Cd₂Si₂AsN₃ in C2
functional: DFT-HSE06
hole conductivity effective mass (directional harmonic mean): 0.655 mₑ

Pb₅Si₃ in Amm2
functional: r2SCAN+SOC
DOS within ~0.2 eV of E_F: 0.416 states/eV per atom

ordered Sn₀.₃₇₅Si₀.₆₂₅ in R3m, at a pressure of 2 GPa
functional: DFT-PBEsol
minimum optical phonon frequency ω_min at the Γ point (imaginary modes negative): 44.85 cm^-1

Ca₃Sn₂GeTe₆ in P1
functional: DFT-HSE06
remark: doubtful: it includes the strain energy of another functional's geometry
mixing energy relative to CaGeTe₂ and CaSnTe₂ in the Pm structure: 4.117 meV per atom

Pd₂Co₃In₃ in P6̄2m
functional: SOGGA11
atomic volume: 17 A^3/atom

Ga2TeSe in P-6m2, -2.4% uniaxial strain along [11-20]
functional: HSE06+D3
calculated direct band gap: 1.228 eV
E_strained − E_unstrained: 4.442 meV per atom
σ (uniaxial, tension positive): -2.462 GPa
measured: GaTe0.5Se0.5 (alloy, monoclinic, C2/m): band gap = 1.8 eV (nanostructure, photoluminescence)

PbF4 in I4/mmm, +1.5% biaxial strain in the (001) plane, other dimensions held
functional: HSE06@PBE
calculated energy gap: 3.7 eV

TaRu₃ in P6₃/mmc
functional: DFT-r2SCAN
atomic volume: 15 A^3/atom